Simulation summary

hybrid DFT (HSE06) predicts that Cd$_{3}$Cr$_{9}$S$_{15}$Te in Pm has a magnetic moment of 1.00 Bohr magnetons per atom.

DFT (r2SCAN) predicts that Si$_{3}$Ta$_{4}$ in Fmmm has a crystallographic density D$_{x}$ of 12.20 g/cc, an energy relative to competing phases of 207 meV/atom, a cohesion energy of 6.97 eV/atom and an electronic DOS g(E$_{F}$) of 0.46 per eV per atom.

DFT (r2SCAN) gives D019 ZrNi3 in P63/mmc a volume of 12.8 Å^3/atom. When it is measured, the volume is 13.27 Å³/atom (diffraction).

DFT (r2SCAN) predicts that the (001) surface of BaCaNi3Ge2 in Pmma (no spin) has an electron work function of 2.16 eV.

hybrid DFT (HSE06) predicts that monoclinic Rb3K(BF4)4 in Pm, monoclinic has a calculated direct band gap of 10.38 eV.

r²SCAN+rVV10 predicts that PmP2O6Br in P21 has a crystallographic density D$_{x}$ of 3.90 g/cc and an energy relative to competing phases of 34 meV/atom.

a learned potential, at 300 K with vibrations, on a structure that the potential relaxed and DFT didn't predicts that N$_{4}$Nb$_{3}$Ta in P$\bar{6}$m2 has a vibrationally corrected equilibrium volume at 300 K (machine learning interatomic potential) of 10.77 Å^3/atom.

hybrid DFT (HSE06) predicts that O$_{4}$SnTc in I4$_{1}$md has a magnetic moment of 0.00 Bohr magnetons per atom.